First-principles data

formula  space group  system  theory  remark  result  expt.
InCuTiCl₆  P312  (0001) biaxial strain, ε = -1.5%  HSE06 hybrid DFT  -  calculated direct gap Eg,dir 1.523 eV  -
Ti₃Ru₂Fe  P4/mmm  pressure: 6 GPa  GGA-PBEsol  -  V/N 13.3 Å^3/atom  -
Ir3NiSi2  Fmmm  -  MACE-MPA-0 (machine-learned potential)  -  formation enthalpy -0.49 eV per atom  -
Na₂AuCoO₄  Pm  -  PBEsol+SOC  -  magnetic moment 0.00 μ_B/atom  -
nitrogen dioxide  P-1  pressure: 4.5 GPa  HSE06+D3  -  calculated direct gap Eg,dir 3.922 eV  -
NbSeS  R-3m  -  rev-vdW-DF2  -  mean density of states in a window of roughly ±0.4 eV centred on EF 0.528 states/eV per atom  -
PbSiGe₂  Pmm2  -  SCAN  doubtful: it includes the strain energy of another functional's geometry  formation enthalpy 0.20 eV per atom  -
Ga₄AlBAs₆  P3m1  (11-20) biaxial strain, ε = -2%  GGA-PBEsol  -  V/N 20.9 Å^3/atom  -
PdPtB  Fdd2  -  PET-MAD-S 1.6 (machine-learned potential)  -  formation enthalpy -0.31 eV per atom  -
MoSnPt₃Se₁₀  P3m1  -  r²SCAN+rVV10  -  mean density of states in a window of roughly ±0.4 eV centred on EF 0.241 states/eV per atom  -
In7NAs6  R3m  +1.6% biaxial strain in the (0001) plane  r2SCAN meta-GGA  -  strain along the (0001) plane normal -0.966 %  -
Ti₈Fe₆CoIr  I4/mmm  -  r2SCAN meta-GGA  doubtful  V/N 13.3 Å^3/atom  -
C₁₆H₈Te₃  P2₁2₁2₁  -  r²SCAN+D3(BJ)  -  calculated electronic band gap 2.17 eV  -
ordered Cd₀.₆Zn₀.₄Te  Cm  -  r2SCAN meta-GGA  -  calculated direct gap Eg,dir 1.306 eV  Cd0.6Zn0.4Te (alloy, F-43m): band gap 1.84 eV (film, 4.5 K, exciton photoluminescence plus binding energy)
PbReF₆  R-3m  -  GGA-PBEsol  without LO-TO splitting  top zone-centre optical mode 618 cm^-1  -
silica  P1  -  HSE06 hybrid DFT  -  calculated direct gap Eg,dir 7.500 eV  SiO2 (P42/mnm): optical gap 8.75 eV (single crystal, 290 K, optical absorption threshold)